Calculated properties

[HSE06@PBE] red mercury diiodide, atomically thin sheet, layer number N = 1: computed band gap = 2.9 eV [lab value: bulk HgI2 (P42/nmc): band gap 2.13 eV (300 K)]
[r²SCAN] tetragonal Y₂VPO₈ (space group I4̄m2): computed band gap = 3.3 eV
[LDA] AuCuSn2 (space group R3): computed band gap = 0.0 eV
[GGA-PBE] w-BN (space group P63mc), (11-20) surface, 6.4 Å film: computed band gap = 3.6 eV [lab value: bulk BN (hexagonal, P63/mmc): band gap 5.9 eV]
[GGA-PBEsol] trigonal ZnFeTe₂ (space group P3̄m1): computed band gap = 0.0 eV
[HSE06@PBE] monoclinic GaB₅As₆ (space group Cm): computed band gap = 1.1 eV
[BLYP+D3(BJ)] rhombohedral BeSnAs₂ (space group R3m) (remark: doubtful: the gap is so narrow that the bands may be crossed or inverted): computed band gap = 0.1 eV
[HSE06] monoclinic SnGe₂O₆ (space group C2): computed band gap = 4.3 eV
[HSE06@PBE] ZrSiN₂F₂, (010) thin film, approximately 7 Å thick, indexed in the ordered unit cell, with Br on the outermost F sites: computed band gap = 4.3 eV
[GW (G₀W₀@PBE)] trigonal CsRbZrF₆ (space group P3m1): computed band gap = 10.9 eV
[r²SCAN] hexagonal Ta₂ZrN₃(101̄0) surface (space group P6̄2m), slab thickness = 18.3 Å: computed band gap = 0.0 eV
[HSE06@PBE] rhombohedral Ag₃AuS₂(0001) surface (space group R32), slab thickness = 11.0 Å: computed band gap = 1.8 eV
[GLLB-SC] hexagonal zinc monoselenide(101̄0) surface, slab thickness = 10.4 Å: computed band gap = 3.0 eV [lab value: bulk ZnSe (wurtzite, P63mc): band gap 2.83 eV (300 K, direct)]
[HSEsol] tetragonal LuBiV₂O₈ (space group I4̄): computed band gap = 3.5 eV
[GGA-PBEsol] orthorhombic MgSiN2 (space group Pna21), (100) surface, 7.9 Å film: computed band gap = 2.2 eV [lab value: bulk MgSiN2 (wurtzite-type superstructure, orthorhombic, Pna21): band gap 5.6 eV (powder, X-ray absorption and emission spectroscopy)]
[GGA-PBEsol] BiSb₃SeSTe₄, atomically thin sheet: computed band gap = 0.6 eV
[GGA-PBEsol] trigonal GaSc₂N₃(101̄0) surface (space group P3̄m1), slab thickness = 8.2 Å: computed band gap = 0.8 eV
[r²SCAN] monoclinic PbMg₅S₂Se₄ (space group Cm): computed band gap = 1.8 eV
[r²SCAN] tetragonal RuNiAl₃(110) surface (space group I4mm), slab thickness = 6.5 Å: computed band gap = 0.0 eV
[GGA-PBEsol] rhombohedral elemental bismuth(101̄1) surface (space group R3̄m), slab thickness = 14.8 Å: computed band gap = 0.0 eV [lab value: bulk Bi (R-3m): smallest direct gap 0.01 eV (semimetal, gap at L point, approximate)]
[rSCAN] rhombohedral indium(II) selenide (InSe) (space group R3m), atomically thin sheet, layer number N = 1: computed band gap = 2.1 eV [lab value: InSe (R3m): band gap 1.62 eV (nanostructure, 4 layers, 300 K, Photoluminescence)]
[PBE0@PBE] CdZnS2 (space group P3m1), (11-20) surface, 3.9 Å film: computed band gap = 4.5 eV
[PBE+rVV10L] MoCr2Si6 (space group C222), (001) surface, 6.4 Å film (remark: doubtful): computed band gap = 0.0 eV
[rev-vdW-DF2] 3R-MoSe2 (space group R3m), sheet, 1 layer: computed band gap = 1.5 eV [lab value: MoSe2 (R3m): optical gap 1.54 eV (nanostructure, 1 layer, photoluminescence)]